First-principles data

[DFT-HSE06] ZnSiO3 in C2/m: computed smallest direct gap = 4.845 eV
[OFR2] PbGe5 in P3m1 (remark: doubtful: it includes the strain energy of another functional's geometry): formation energy = 0.14 eV per atom
[N12] Mg4STe3 in R3m: computed band gap = 1.86 eV
[DFT-PBEsol] MnP2 in P6/mmm (remark: not the ground state): formation energy = 0.37 eV per atom
[r2SCAN+SOC] Cd3Pd2Mg in P6/mmm: formation energy = -0.23 eV per atom
[AM05] NiCo5 in P4/mmm: net magnetic moment = 1.43 μB per atom
[DFT (LDA)] Al3In2P4Sb in R3m, (11-20) plane strained biaxially by +2%, remaining dimensions unchanged: computed smallest direct gap = 0.327 eV
[DFT-r2SCAN] Mg3Ba3AsP2H3 in R3: density = 3.976 g/cm³, mean distance to the nearest neighbour = 2.261 Å, lattice constant a = 7.696 Å, lattice constant c = 15.26 Å, mean distance from the Mg site to its first shell of neighbours = 1.924 Å
[HSE06+D3(BJ)] SiGe3S4Se4 in P1: volume = 24.5 Å³ per atom
[HSE06+BSE] YHBrI in P63mc, -2% uniaxial strain along [0001]: refractive index at 589 nm with excitons = 2.480
[PET-MAD-S 1.6 (machine-learned potential)] chalcopyrite AlCuTe2: volume = 27.4 Å³ per atom
[HISS] Sn3GeSi in R3m: computed smallest direct gap = 0.284 eV
[DFT-PBEsol] wurtzite BAs in P6_3mc: volume = 13.6 Å³ per atom [observed: BAs (F-43m): volume 13.63 Å³/atom (diffraction)]
[DFT-PBEsol] Al4InAs2Sb3 in Cm, uniaxial strain ∥ [010]: +1% (remark: without LO-TO splitting): highest zone-center phonon frequency = 338 cm⁻¹
[DD-RSH-CAM] La6N2O2Se3S in Cm: computed band gap = 3.20 eV
[DFT-PBEsol] Ru (remark: doubtful: the k-mesh, or the interpolation on it, may be too coarse): lowest optical phonon at the zone centre (negative if imaginary) = 199.8 cm⁻¹